Hf₂ZrGe₂ (P4/mbm)
functional: PBEsol
elastic constant C33: 206.7 GPa
elastic constant C44: 104.7 GPa
νH: 0.233
longitudinal sound speed in the polycrystalline material: 4.945 km/s
aggregate shear-wave velocity VS: 2.919 km/s
θD from elastic constants: 363.9 K

W2VS4Te2 (P3m1)
functional: HSE06+D3(BJ)
computed band-gap energy: 0.00 eV

VCd3 (Pm-3m), -1% uniaxial strain along [110]
functional: PBEsol+SOC
remark: not the ground state
electronic DOS in a window of about ±0.2 eV centered on the Fermi energy: 0.878 states/eV per atom
maximum site-projected spin moment: 2.397 Bohr magnetons
highest atom-resolved orbital moment mL in absolute value: 0.084 Bohr magnetons

tungstic oxide (P6₃22), fixed TeO₃ cell
functional: TASK
strong-absorption onset (α = 10 μm⁻¹): 2.841 eV
reflectance (589 nm): 24.52 %
index of refraction at 589 nm: 2.962
extinction coefficient κ (λ = 589 nm): 0.000
index of refraction at 193 nm: 1.221
extinction coefficient κ (λ = 193 nm): 1.689
observed: unstrained WO3 (P21/c): refractive index = 2.5 (single crystal, 298 K, mean of principal indices, modified Chaulnes method)

CoPtSe₄ (P2/m)
functional: HSE06
electronic DOS in a window of about ±0.4 eV centered on the Fermi energy: 0.251 states/eV per atom

antiperovskite Ba₃SnO (Pm-3m), +2.4% biaxial strain parallel to (110)
functional: mBEEF
volume: 34.1 Å^3/atom
observed: unstrained Ba3SnO (Pm-3m): volume = 32.34 Å³/atom (diffraction)

Ca2CuO2Cl2 (I4/mmm)
functional: r2SCAN
computed band-gap energy: 0.00 eV
observed: band gap = 2.0 eV (single crystal, 77 K, scanning tunnelling spectroscopy)

Sn₃Mg₂Se₂Te₃ (Immm)
functional: HSE06
computed minimum direct band gap: 0.743 eV

MnCo₂Al (P4/mmm)
functional: PET-OMat-S (machine-learned potential)
aggregate shear-wave velocity VS: 3.673 km/s
θD from elastic constants: 539.1 K

Mn₄WIn₃ (P4/mmm)
functional: MS-B86bl
computed band-gap energy: 0.00 eV

YLu₂Cu₃ (P4/mmm)
functional: PBEsol
computed band-gap energy: 0.00 eV

Cs₂CdSbH (P2₁/m)
functional: PET-OMat-S (machine-learned potential)
formation energy: -0.33 eV atom⁻¹

ordered W₀.₆Mo₀.₄ (Fmmm), uniaxial [001] strain of +1.5%
functional: r2SCAN
volume: 16.0 Å^3/atom

zincblende magnesium telluride, at 3 GPa
functional: B3PW91
computed band-gap energy: 3.90 eV
observed: MgTe (F-43m) at ambient pressure: band gap = 3.67 eV (2 K)

LaMoO₄ (I4₁/a)
functional: r2SCAN
net spin moment: 0.17 μB/atom

ZrTa₇ (P4/mmm)
functional: r2SCAN
electronic DOS in a window of about ±0.2 eV centered on the Fermi energy: 1.411 states/eV per atom